Computed values

tetragonal B2 Co2 La1 (space group I4/mmm) ((001) biaxial strain, ε = -0.8%) was studied in r2SCAN meta-GGA, where its volume per atom equals 13.0 Å3/atom.
Within DFT (PBEsol), GeHf2O6 (space group C2) is found to have a volume per atom of 16.7 Å3/atom.
tetragonal Cd1 Mg2 O4 Zn1 (space group P4/mmm) ((100) biaxial strain, ε = -1.5%) was studied in WC, where its volume per atom equals 10.5 Å3/atom.
CuZnAs (space group F-43m) was studied in SevenNet-l3i5 (machine-learned potential), where its volume per atom equals 17.2 Å3/atom.
CsCl-type CsBr (space group Pm-3m) was studied in DFT (PBEsol), where its volume per atom equals 38.3 Å3/atom.
Measurements on PbZrO3 (Pbam) find a volume of 14.27 Å³/atom (100 K, diffraction). tetragonal lead zirconate (PbZrO3) (space group P4mm) was studied in r2SCAN+rVV10, where its volume per atom equals 14.5 Å3/atom.
As measured, Al1 O4 V2 (Fd-3m) has a volume of 9.82 Å³/atom (diffraction). cubic Al1 O4 V2 (space group Fd-3m) (Fd-3m input geometry) was studied in r2SCAN meta-GGA, where its volume per atom equals 10.2 Å3/atom.
TiVO4 (space group Pc) (-1.5% uniaxial strain along [010]) was studied in DFT (PBEsol), where its volume per atom equals 10.0 Å3/atom.